DFT results

| Crystal | Symmetry | System | Method | Remark | Result | observed |
|---|---|---|---|---|---|---|
| SrNi2Si2 | I4/mmm | -3.6% biaxial strain in the (001) plane, other dimensions held | DFT-PBEsol | without LO-TO splitting | highest optical phonon frequency at Γ 386 cm⁻¹ | - |
| orthorhombic MoAlB4 | #71 | - | PET-OMat-S (machine-learned potential) | without LO-TO splitting | highest optical phonon frequency at Γ 997 cm⁻¹ | - |
| hcp Hf | - | biaxial ε_∥ = +0.5%, (10-10) plane | HSEsol | - | near-Fermi-level density of states (DOS, window half-width ≈ 0.2 eV) 0.495 states/eV per atom; average v_F 5.460 10⁵ m/s; energy relative to the unstrained structure 0.622 meV/atom; average in-plane stress (σ_xx + σ_yy)/2 (tensile > 0) 0.975 GPa | - |
| orthorhombic SiC | #40 | - | HISS | - | calculated VBM–CBM gap 0.00 eV | SiC (4H, P63mc): band gap 3.3 eV (indirect) |
| monoclinic Ag2PbBr4 | #12 | biaxial ε_∥ = +1.5%, (010) plane | DFT-r2SCAN | doubtful: it relaxed to a cell whose proportions differ from the given one's by over 8% | V/N 32.1 Å³ per atom | - |
| tetragonal BaMgAsF | #129 | - | DFT-r2SCAN | - | cell parameter a 4.397 angstrom; c lattice constant 9.605 angstrom; density 4.569 g/cm³; average nearest-neighbour interatomic distance 2.666 angstrom | a = 4.386, c = 9.592 Å (LaOAgS-type (1111) tetragonal, 293 K, powder XRD) |
| trigonal Ti3CuAl2 | #156 | - | DFT-r2SCAN | - | V/N 15.9 Å³ per atom | - |
| Cs5AgCl4 | I4/mmm | +1.6% uniaxial strain along [001], other dimensions held | DFT-PBEsol | - | calculated minimum direct band gap 1.383 eV | - |